According to MACE-MPA-0 (machine-learned potential), Ba1 O6 Sn1 W1 in P312, trigonal has a shear modulus (VRH average) of 36.19 GPa, a Hill-averaged Young's modulus of 94.54 GPa, a stiffness matrix element C11 of 187.2 GPa, a stiffness matrix element C12 of 93.70 GPa, a stiffness matrix element C13 of 39.07 GPa and a stiffness matrix element C33 of 89.54 GPa. At the LDA level, Ca2 Ga1 Pt2 in C2/m, monoclinic shows a near-Fermi-level density of states (DOS, window half-width ≈ 0.4 eV) of 0.428 states/eV per atom. According to LDA, O6 Sb1 Sc1 Sr2 in Fm-3m, cubic has a static dielectric constant of 41.0. Experiment gives O6 Sb1 Sc1 Sr2 (tetragonal) a static permittivity of 12.5 (at 1 MHz). At the r²SCAN level, Al2 O6 Sr1 Ti1 in R-3, rhombohedral (lattice parameters set to BaAl2TiO6 values) shows a ⟨dNN⟩ of 1.981 angstrom and a mean distance d_avg of the 6 nearest atoms from the Sr site of 2.668 angstrom. According to N12, Ag2 Cu1 Sc2 in I4/mmm, tetragonal has a near-Fermi-level density of states (DOS, window half-width ≈ 0.4 eV) of 0.770 states/eV per atom. At the r²SCAN level, Cu1 Mg2 Sc2 in I4/mmm, tetragonal shows a formation energy per atom of -0.15 eV/atom. At the LDA level, Al1 Cu2 Mn1 in Fm-3m, cubic (lattice parameters set to MnNi2Al values) shows a total magnetic moment per atom of 0.78 Bohr magnetons per atom. Measurements on unstrained Al1 Cu2 Mn1 (Fm-3m) find a saturation moment per atom of 0.9 μB. According to r²SCAN, Mg4 S1 Se2 Te1 in R3m, rhombohedral has a min. optical phonon freq. at Γ (imag. as negative) of 36.61 cm-1. At the PBEsol level, C3 Nb1 Si1 W1 in P3m1, trigonal shows a bulk modulus B0 of 226 GPa. At the HSE06 level, Ni5 Sb1 in Cmmm, orthorhombic shows a min. optical phonon freq. at Γ (imag. as negative) of 138.5 cm-1. According to r²SCAN, In1 Mn1 Ti2 in Cmmm, orthorhombic has a lattice parameter a of 4.352 angstrom, a unit cell dimension b of 4.353 angstrom, a lattice constant c of 6.718 angstrom, a density of 6.928 g/cm3, a ⟨dNN⟩ of 2.668 angstrom and an average nearest-neighbor distance around In (CN = 12) of 2.987 angstrom. According to PBEsol, Be1 Mg1 P4 Pb2 in I-4, tetragonal (remark: without LO-TO splitting) has a top zone-centre optical mode of 558 cm-1. According to r²SCAN, Mg1 Se3 Si1 in R-3, rhombohedral has a lattice parameter a of 6.399 angstrom, a lattice constant c of 18.00 angstrom, a density of 4.518 g/cm3 and a ⟨dNN⟩ of 2.502 angstrom. According to HSE06, C3 Hf1 Mo1 Ta1 in Imm2, orthorhombic has an atomic volume of 11.1 A^3/atom. According to HSE12+SOC, Bi4 O7 in P-1, triclinic (biaxial ε∥ = -1%, (001) plane) has a computed smallest valence-to-conduction band gap at the same k-point of 2.587 eV. As measured, unstrained Bi4 O7 (P-1) has a band gap of 1.89 eV (optical gap quoted from earlier work). At the r²SCAN level, Mn2Fe4Al3In3 in I4/mmm (remark: doubtful: it relaxed to a cell whose proportions differ from the given one's by over 8%) shows an atomic volume of 15.2 A^3/atom. At the rVV10 level, H2 I1 Lu1 in R-3m, rhombohedral shows a bulk modulus B0 of 41 GPa. At the PBEsol level, Mg3 O1 Zn1 in Pm-3m, cubic shows an atomic volume of 15.1 A^3/atom. According to PET-OMAD-S (machine-learned potential), Hg1 Se1 Sn1 in Cmme, orthorhombic (under 3 GPa) has an atomic volume of 24.0 A^3/atom. According to HSE06, YCoAl2 in Cmcm (on the lattice of YPdAl2) has a computed Eg of 0.00 eV. At the r²SCAN level, Hf1 Sc1 Zn2 in Fm-3m, cubic shows a density of 8.168 g/cm3, a ⟨dNN⟩ of 2.860 angstrom, a lattice parameter a of 6.604 angstrom and a mean distance d_avg of the 8 nearest atoms from the Sc site of 2.860 angstrom. At the optB88-vdW level, Ag1 H1 Se1 in Aem2, orthorhombic (biaxial ε∥ = +3%, (100) plane) shows an energy relative to the unstrained structure of 1.969 meV/atom and a direction-averaged in-plane stress σip (positive for tension) of 0.495 GPa. At the LDA level, Cs1 H1 O1 in Cmc2_1, orthorhombic (biaxial ε∥ = +1.5%, (001) plane) shows a computed Eg of 3.66 eV. According to EAM (force field), Ni4 Pt1 Zr1 in F-43m, cubic (under 7.5 GPa) has a min. optical phonon freq. at Γ (imag. as negative) of 102.0 cm-1. According to HSE06, As1 N1 O1 in Cc, monoclinic (lattice parameters set to PNO values) has a min. optical phonon freq. at Γ (imag. as negative) of 223.9 cm-1. At the vdW-DF3-opt1 level, Cu2 In1 Ta1 in Fm-3m, cubic (biaxially strained by +3% in the (110) plane, cell otherwise fixed) shows a computed Eg of 0.00 eV. According to PBEsol, Ti3RuCd2 in P4/mmm has a stiffness matrix element C13 of 112.5 GPa, a stiffness matrix element C33 of 127.9 GPa, a stiffness matrix element C44 of 70.72 GPa, a maximum atom-resolved spin moment of 0.532 Bohr magnetons, a Poisson's ratio νH in the Hill approximation of 0.331 and a longitudinal acoustic velocity (polycrystalline average) of 4.973 km/s. According to r²SCAN, C1 O3 Zr4 in Pm-3m, cubic has an atomic volume of 12.2 A^3/atom. At the RPA@r2SCAN level, Mo2 Nb1 Si6 in C222, orthorhombic shows a formation energy per atom of -0.43 eV/atom. According to r²SCAN, WC-type tantalum carbide (under +3.38% shear between [11-20] and [1-100]) has a ⟨dNN⟩ of 2.256 angstrom, a minimum distance from C to its nearest neighbors of 2.256 angstrom and a longest C bond length in the first coordination shell of 2.278 angstrom. According to PBEsol, Cl2 Cs2 F4 S1 in I4/m, tetragonal (lattice parameters set to Cs2SeF4Cl2 values) has a static dielectric constant of 13.6. According to r²SCAN, Ag2 S3 Sc2 Se1 in C2, monoclinic (biaxial ε∥ = -1%, (001) plane) has a min. optical phonon freq. at Γ (imag. as negative) of 23.08 cm-1, an average ε∞ of 6.063 and a polarization-averaged long-wavelength refractive index of 2.462.